CoGeO3 [C2/c] (spins ferromagnetic) was studied in DFT (r2SCAN), where its ΔH<sub>f</sub> equals -1.58 eV/atom. Li<sub>4</sub>SiO<sub>4</sub> [P-1] was studied in DFT (PBEsol), where its mean atomic volume equals 9.2 Å^3/atom. In experiments on unstrained BaTiO3 (Pm-3m), the volume is 12.86 Å³/atom (diffraction). cubic BaTiO3 [Pm-3m] (-1% uniaxial strain along [001]) was studied in DFT (PBE), where its mean atomic volume equals 13.0 Å^3/atom. Experiment gives unstrained WS2 (P63/mmc) a volume of 17.68 Å³/atom (diffraction). Within PET-OMat-S+D3(BJ) (machine-learned potential), WS2 [P63/mmc] (+4.5% uniaxial strain along [1-100]) is found to have a mean atomic volume of 18.1 Å^3/atom. Experimentally, Sn (I4/mmm) has a volume of 29.51 Å³/atom (diffraction). bct Sn [I4/mmm] was studied in DFT (PBEsol), where its mean atomic volume equals 26.1 Å^3/atom. Within PBE+U, Cs<sub>2</sub>KCrO<sub>3</sub> [P2<sub>1</sub>3] is found to have a magnetic moment per atom of 0.43 Bohr magnetons per atom. Within PET-MAD-S 1.6 (machine-learned potential), TiNb [I4<sub>1</sub>/amd] is found to have a mean atomic volume of 17.7 Å^3/atom. Within DFT (PBEsol), hexagonal ZnSe is found to have a lowest zone-center optical phonon frequency (negative if imaginary) of 54.55 cm^-1. Experimentally, unstrained SiC (3C, F-43m) has a smallest direct gap of 6.0 eV (298 K). Within DFT (PBE), zinc-blende SiC (+3.6% [001]/[110] shear strain) is found to have a theoretical E<sub>g</sub> (direct) of 4.263 eV. Bi<sub>2</sub>FeAlO<sub>6</sub> [R3] was studied in MACE-MPA-0 (machine-learned potential), where its single-crystal elastic constant C44 equals 41.17 GPa, its Poisson's ratio (Hill) equals 0.299, its polycrystalline longitudinal elastic wave velocity v<sub>l</sub> equals 4.591 km s⁻¹, its speed of sound (shear waves, polycrystal) equals 2.456 km s⁻¹ and its Debye characteristic temperature from elastic data equals 353.3 K. GaIn<sub>6</sub>P<sub>7</sub> [R3m] (-2.4% equibiaxial strain in (0001)) was studied in GFN1-xTB (tight binding), where its E<sub>strain</sub> equals 11.84 meV per atom and its mean in-plane normal stress in the tension-positive convention equals -3.100 GPa. TbMn<sub>2</sub>Ir<sub>2</sub>B<sub>4</sub> [P4<sub>2</sub>] was studied in DFT (PBE), where its ΔH<sub>f</sub> equals -0.54 eV/atom. CuBiSeCl2 [Cmcm] (+0.8% biaxial strain in the (001) plane) was studied in r²SCAN+D3(BJ), where its longest Cl–neighbour distance in the first coordination sphere equals 2.868 Å and its out-of-plane strain ε<sub>⊥</sub> for the (001) orientation equals -0.499 %. Within DFT (r2SCAN), InAlAsSb [R3m] (-0.5% uniaxial deformation along [0001]) is found to have a mean atomic volume of 28.8 Å^3/atom. CdAgCu [Imma] (+2% biaxial strain in the (010) plane, other dimensions held) was studied in AM05, where its D(E) averaged from about 0.2 eV below to about 0.2 eV above E<sub>F</sub> equals 0.345 states/eV per atom. TiGeO<sub>4</sub> [Cmmm] (pressure: 5 GPa) was studied in PW91, where its theoretical E<sub>g</sub> equals 1.32 eV. Within DFT (PBE), L12 Pd<sub>3</sub>Au (-2% equibiaxial strain in (110)) is found to have a lowest zone-center optical phonon frequency (negative if imaginary) of 116.0 cm^-1. Sn<sub>2</sub>TiSiO<sub>8</sub> [Cmm2] was studied in SevenNet-0 (machine-learned potential), where its ΔH<sub>f</sub> equals -2.20 eV/atom. Within PET-MAD-S 1.6 (machine-learned potential), Ga<sub>2</sub>BN<sub>3</sub> [R3] is found to have a ΔH<sub>f</sub> of -0.62 eV/atom. Th<sub>2</sub>Tl [I4/mcm] was studied in DFT (r2SCAN), where its mass per unit volume equals 11.85 g/cm^3, its average nearest-neighbor distance equals 3.255 Å, its lattice constant a equals 7.787 Å, its unit-cell edge length c equals 6.182 Å and its average distance from the Tl site to its 10 nearest neighbors equals 3.289 Å. TaNbRu2 [P4/mmm] was studied in AM05, where its mean atomic volume equals 15.5 Å^3/atom. As measured, Pt (Fm-3m) has a volume of 15.08 Å³/atom (diffraction). Pt [Fm-3m] was studied in SevenNet-0 (machine-learned potential), where its mean atomic volume equals 15.8 Å^3/atom. In the lab, unstrained Ag3Sb (dyscrasite, Pmm2) shows a density of 9.74 g/cm³. Ag<sub>3</sub>Sb [P-6m2] (+1% equibiaxial strain in (0001)) was studied in DFT (PBEsol), where its lattice constant a equals 3.097 Å, its unit-cell edge length c equals 9.337 Å, its mass per unit volume equals 9.537 g/cm^3, its average nearest-neighbor distance equals 2.885 Å, its shortest Ag–neighbor distance in the first coordination shell equals 2.829 Å and its longest Ag–neighbour distance in the first coordination sphere equals 3.097 Å. fluorite-type PtSn<sub>2</sub> was studied in PET-OMAD-S (machine-learned potential), where its G<sub>Hill</sub> equals 14.30 GPa, its VRH-averaged elastic modulus E equals 40.81 GPa, its single-crystal elastic constant C11 equals 122.8 GPa, its single-crystal elastic constant C12 equals 77.65 GPa and its single-crystal elastic constant C44 equals 10.46 GPa.